Calculated properties

orthorhombic LaYbSe₃ in Cmcm, orthorhombic was studied in PBEsol (remark: doubtful: two programs disagree under PBEsol), where its volume equals 25.9 Å³/atom. When it is measured, the volume is 26.41 Å³/atom (diffraction).

P substituting for O (3-fold site) in CaMgAsO4F in C2/c (12.5% P) was studied in M05-2X (remark: doubtful), where its theoretical widest gap near the Fermi level equals 4.021 eV.

Within LDA, a neutral O vacancy defect (Va_{O}) (next to 1 Mo) in tetragonal TiV₂MoO₁₀ in P4, tetragonal (28-site supercell) (remark: doubtful: differences from other cells or methods may come from unequal k-meshes, smearings or other settings) is found to have a largest spin moment on one atom of 1.222 μB.

Within HSE06, Li substituting for Zn (site 4 of 4) in Mg4Zn4S7Se in P3m1 (1 in 12) is found to have a theoretical widest gap near the Fermi level of 3.419 eV and a theoretical gap between filled and empty levels of 0.000 eV.

A neutral Ni vacancy defect (VNi) (next to 2 Ni and 6 Sn) in rhombohedral Ni₃Sn₄ in R-3m, rhombohedral (28-site supercell) was studied in PBEsol, where its density of states within about 0.4 eV of the Fermi level equals 0.417 states/eV per atom.

Mn2RhAuSb2 in P-4m2 was studied in PBEsol, where its spin polarisation near the Fermi level equals 59.04 %, its largest spin moment on one atom equals 3.810 μB, its magnetocrystalline anisotropy (positive for an easy axis) equals -0.026 meV/atom, its magnetocrystalline anisotropy per volume (positive for an easy axis) equals -0.216 MJ/m³ and its orbital moment of the most magnetic element equals 0.029 μB.

Ag substituting for Mg in MgCd2HgTe4 in Pm (1 in 4) was studied in optB88-vdW, where its theoretical widest gap near the Fermi level equals 0.304 eV and its theoretical gap between filled and empty levels equals 0.000 eV.

Within HSE06, RbK2Cu3As2 in R-3m is found to have a theoretical widest gap near the Fermi level of 2.042 eV and a theoretical gap between filled and empty levels of 2.042 eV.

Te-site Bi (BiTe) (next to 1 Cd, 1 Pb and 4 Sn) in tetragonal Pb₂CdSnTe₄ in P4mm, tetragonal (on 1 of 16 sublattice sites) was studied in PBEsol, where its substitution energy equals 0.96 eV.

Within SCAN+rVV10, triclinic Al₃Ga₅P₄As₄ in P-1, triclinic is found to have a density of states within about 0.4 eV of the Fermi level of 0.323 states/eV per atom.

monoclinic La₄RuAu(110) in C2/c, monoclinic (film thickness 13.9 Å) was studied in SG4, where its density of states within about 0.2 eV of the Fermi level equals 1.087 states/eV per atom.

rhombohedral HfZr₂NbN₄ in R-3m, rhombohedral was studied in r2SCAN, where its density of states within about 0.2 eV of the Fermi level equals 0.345 states/eV per atom.

orthorhombic IrRh₃(110) in Pmmm, orthorhombic (film thickness 4.4 Å) was studied in HSE06, where its work function equals 5.31 eV.

Within rev-vdW-DF2, monoclinic PdP₂S₆ in C2, monoclinic is found to have a hole mass (harmonic mean over directions) of 0.940 m_e.

Within HSE06, a neutral O vacancy defect (VO) (next to 4 Sc) in rhombohedral CaMgSc₄O₈ in R3m, rhombohedral (28-site supercell) is found to have a theoretical widest gap near the Fermi level of 3.232 eV and a theoretical gap between filled and empty levels of 2.338 eV.

Within MACE-MPA-0 (machine-learned potential), Ga-III(110) in I4/mmm, tetragonal (film thickness 10.0 Å) is found to have a surface energy of 0.51 J/m2. In the lab, Ga (Cmce) shows a mean surface energy of 0.77 J/m² (293 K).